Computed values

1. Ge2Si9C in P3m1, No. 156, In on the Ge site (In_Ge) (next to 3 C and 1 Si), on 1 of 6 sublattice sites: PBEsol (remark: doubtful: the average over energy may be far from the value at the Fermi level itself, and can even change the other way) D(E) averaged from about 0.4 eV below to about 0.4 eV above E_F 0.084 states/eV per atom
2. W2NbC2N in P3m1, No. 156, S on the N site (S_N), on 1 of 4 sublattice sites: LDA D(E) averaged from about 0.4 eV below to about 0.4 eV above E_F 0.177 states/eV per atom
3. Fe3InC in Pm-3m: PBEsol D(E) averaged from about 0.4 eV below to about 0.4 eV above E_F 1.018 states/eV per atom, spin polarization P close to the Fermi level -38.88 %, largest on-site spin moment 1.151 μ_B
4. Ti4CN3 in Pm-3m, No. 221, Nb on the Ti site (Nb_Ti) (next to 6 N), doped with 25% niobium: rSCAN D(E) averaged from about 0.4 eV below to about 0.4 eV above E_F 0.351 states/eV per atom
5. Co3Mn in R-3m, No. 166: LDA D(E) averaged from about 0.4 eV below to about 0.4 eV above E_F 1.463 states/eV per atom, spin polarization P close to the Fermi level -32.67 %, largest on-site spin moment 2.408 μ_B; vs experiment: Co0.75Mn0.25 (alloy, Fm-3m): ordered moment = 0.6 μB (for Co, average moment)
6. TaZr2HfS8, isolated sheet: PBE D(E) averaged from about 0.4 eV below to about 0.4 eV above E_F 0.291 states/eV per atom
7. cubic Laves phase W2Hf: optB88-vdW D(E) averaged from about 0.4 eV below to about 0.4 eV above E_F 0.464 states/eV per atom
8. Co2FeMo3B3 in Amm2, No. 38: PBE D(E) averaged from about 0.4 eV below to about 0.4 eV above E_F 0.727 states/eV per atom, spin polarization P close to the Fermi level -1.15 %, largest on-site spin moment 1.333 μ_B
9. NbTaSSe3 in P3m1, No. 156, neutral antisite S on the Ta sublattice (S_Ta) (next to 6 Se), calculated in a cell of 36 atoms: PBE D(E) averaged from about 0.4 eV below to about 0.4 eV above E_F 0.604 states/eV per atom
10. NbTaVC3 in P3m1, No. 156, Hf on the vanadium site (Hf_V), on 1 of 4 sublattice sites: optB88-vdW D(E) averaged from about 0.4 eV below to about 0.4 eV above E_F 0.394 states/eV per atom
11. vanadium in Im-3m, No. 229: revPBE D(E) averaged from about 0.4 eV below to about 0.4 eV above E_F 1.631 states/eV per atom
12. Mo3TiS4Te4 in P3m1, No. 156: vdW-DF-cx D(E) averaged from about 0.4 eV below to about 0.4 eV above E_F 0.379 states/eV per atom
13. Ta3WMo3 in R3m, Nb substituting for Ta (site 3 of 3), under -2.25% of biaxial strain in the (0001) plane, 1 in 12: LDA D(E) averaged from about 0.4 eV below to about 0.4 eV above E_F 0.495 states/eV per atom
14. NiPdSi2 in P2_1/m, No. 11, neutral Si vacancy (V_Si) (8-fold site), calculated in a cell of 32 atoms: r2SCAN D(E) averaged from about 0.4 eV below to about 0.4 eV above E_F 0.283 states/eV per atom
15. TaHf3Si8 in C222, No. 21, neutral Hf vacancy (V_Hf) (next to 2 Hf, 10 Si and 2 Ta), calculated in a cell of 24 atoms: r2SCAN D(E) averaged from about 0.4 eV below to about 0.4 eV above E_F 0.317 states/eV per atom
16. TiCo in Pm-3m: r2SCAN D(E) averaged from about 0.4 eV below to about 0.4 eV above E_F 0.630 states/eV per atom, spin polarization P close to the Fermi level 64.65 %, largest on-site spin moment 1.277 μ_B
17. cubic Laves phase Pd2Ca: LAK D(E) averaged from about 0.4 eV below to about 0.4 eV above E_F 0.464 states/eV per atom
18. CoCuGe2 in Pmn21, Pd substituting for Co, 12.5% Pd: PBEsol D(E) averaged from about 0.4 eV below to about 0.4 eV above E_F 0.423 states/eV per atom
19. ordered Sn0.5Ge0.5 in R-3m, No. 166, neutral Ge vacancy (V_Ge), calculated in a cell of 28 atoms: PBE D(E) averaged from about 0.4 eV below to about 0.4 eV above E_F 0.290 states/eV per atom
20. rubidium arsenide in P6_3/mmc, No. 194, Si on the As site (Si_As), on 1 of 6 sublattice sites: r2SCAN (remark: doubtful) D(E) averaged from about 0.4 eV below to about 0.4 eV above E_F 0.284 states/eV per atom
21. Ni3Co3Fe2 in P4mm, No. 99, Ru on the Fe site (Ru_Fe) (next to 4 Co and 8 Ni), doped with 25% ruthenium: revPBE D(E) averaged from about 0.4 eV below to about 0.4 eV above E_F 1.018 states/eV per atom, spin polarization P close to the Fermi level -31.83 %, total spin moment m_s of the cell 21.48 μ_B, largest on-site spin moment 2.859 μ_B
22. IrPt3Si4 in Pm, Ga substituting for Si (site 1 of 4), 25% Ga: RPBE D(E) averaged from about 0.4 eV below to about 0.4 eV above E_F 0.189 states/eV per atom
23. Sn2S3Te in P3m1, neutral S-on-Sn antisite (next to 6 S), 24-atom cell: PBE+D3 D(E) averaged from about 0.4 eV below to about 0.4 eV above E_F 0.281 states/eV per atom
24. Nb4CN3 in Cm, No. 8, neutral Nb vacancy (V_Nb) (next to 1 C and 5 N), calculated in a cell of 24 atoms: SCAN D(E) averaged from about 0.4 eV below to about 0.4 eV above E_F 0.331 states/eV per atom
25. As4P in Cm, No. 8, neutral As vacancy (V_As) (site 4 of 8), calculated in a cell of 30 atoms: PBE+D3(BJ) D(E) averaged from about 0.4 eV below to about 0.4 eV above E_F 0.270 states/eV per atom
26. titanium diantimonide in I4/mcm, No. 140, Ga on the Sb site (Ga_Sb), on 1 of 16 sublattice sites: PBE D(E) averaged from about 0.4 eV below to about 0.4 eV above E_F 0.454 states/eV per atom
27. molybdenum mononitride in P6_3/mmc, No. 194, neutral Mo vacancy (V_Mo) (site 1 of 2), calculated in a cell of 32 atoms: PBE D(E) averaged from about 0.4 eV below to about 0.4 eV above E_F 0.397 states/eV per atom
28. ordered K0.5Na0.5 in Pm-3m, No. 221: PW91 D(E) averaged from about 0.4 eV below to about 0.4 eV above E_F 0.605 states/eV per atom
29. In3PSb2 in P3m1, No. 156, Sn on the In site (Sn_In) (next to 1 P and 3 Sb), on 1 of 12 sublattice sites: SCAN D(E) averaged from about 0.4 eV below to about 0.4 eV above E_F 0.120 states/eV per atom
30. cubic Laves phase Co2Ti: PBE D(E) averaged from about 0.4 eV below to about 0.4 eV above E_F 1.391 states/eV per atom
31. TaNbN2 in Cm: PW91 D(E) averaged from about 0.4 eV below to about 0.4 eV above E_F 0.092 states/eV per atom
32. MoNb2Si6 in C222, No. 21, Ta on the Nb site (Ta_Nb), doped with 12.5% tantalum: r2SCAN D(E) averaged from about 0.4 eV below to about 0.4 eV above E_F 0.292 states/eV per atom